Calculations on monoclinic antimony thiophosphate (P21/m) with r2SCAN+rVV10 yield a cell volume per atom of 24.9 Å³/atom. Measurements on SbPS4 (P-1) find a volume of 25.58 Å³/atom (293 K, diffraction).